Task: estimate the MACE-MPA-0 (machine-learned potential) result for Ti6AgSn2 (P-62m).
Answer: volume 18.3 Å³ per atom

Q: What does GGA-PBEsol give for MgCuInSn (P3m1)?
A: The volume is 21.6 Å³ per atom.

Q: What does rMS-RPBEl give for SrCu2Al9 (P6/mmm)?
A: The volume is 18.6 Å³ per atom.

Q: What does r²SCAN give for HfZrHgIn (I4/mmm) (at 15 GPa)?
A: The volume is 19.0 Å³ per atom.

Task: estimate the HSE12 result for ZrCu2Ni2Ga (Imm2) (-0.5% biaxial strain in the (001) plane).
Answer: volume 13.3 Å³ per atom

Task: estimate the LDA result for SrOBr (C2/m) (at 3 GPa).
Answer: volume 19.3 Å³ per atom

Q: What does HSE give for CoPd7 (Fm-3m)?
A: The volume is 14.8 Å³ per atom.

Task: estimate the HSE result for TiTaMg2 (P4/mmm) (remark: doubtful).
Answer: volume 19.2 Å³ per atom

Q: What does SCAN+rVV10 give for AlMoSiN (P63mc)?
A: The volume is 11.9 Å³ per atom.

Task: estimate the LDA result for YCo2BSi (I4mm).
Answer: volume 12.2 Å³ per atom

Q: What does BEEF-vdW give for Ta2O5 (tantala) (Pmmn)?
A: The volume is 14.3 Å³ per atom.
Experimentally, Ta2O5 (Pmmm) has a volume of 12.73 Å³/atom (diffraction).

Task: estimate the GGA-PBEsol result for Ti3W3Ge2Si (P-62m).
Answer: volume 15.1 Å³ per atom

Q: What does PET-OMAD-S (machine-learned potential) give for Y2Ir2In (Immm) (-1.5% biaxial strain in the (100) plane)?
A: The volume is 20.6 Å³ per atom.

Task: estimate the r²SCAN result for Ru3Ir2Ag (P3m1).
Answer: volume 14.3 Å³ per atom

Q: What does r²SCAN+SOC give for BaRhAg2 (R-3m)?
A: The volume is 25.3 Å³ per atom.

Q: What does r²SCAN give for LaAgOSe (P4/nmm)?
A: The volume is 20.0 Å³ per atom.

Task: estimate the GGA-PBEsol result for CdP2 (cadmium diphosphide) (Pna21).
Answer: volume 22.9 Å³ per atom
Experiment gives it a volume of 23.07 Å³/atom (diffraction).

Task: estimate the r²SCAN result for Nb3Al5 (Fmm2).
Answer: volume 16.7 Å³ per atom

Q: What does r²SCAN+rVV10 give for ordered Rb0.5K0.5AgSe (P4mm)?
A: The volume is 26.5 Å³ per atom.

Task: estimate the SevenNet-0 (machine-learned potential) result for Pt4NbV3 (I4/mmm).
Answer: volume 15.1 Å³ per atom

Q: What does HSE give for Mg2Hg2Se3Te (P3m1) (+1% biaxial strain in the (0001) plane)?
A: The volume is 29.9 Å³ per atom.

Q: What does PET-OMat-S (machine-learned potential) give for Mg2Os2P (P4/mbm)?
A: The volume is 16.4 Å³ per atom.

Task: estimate the PET-OMat-S (machine-learned potential) result for Zr3NbTi4Ge4 (Amm2).
Answer: volume 17.7 Å³ per atom

Task: estimate the r²SCAN+SOC result for BaZn2Sn3 (P6/mmm).
Answer: volume 26.7 Å³ per atom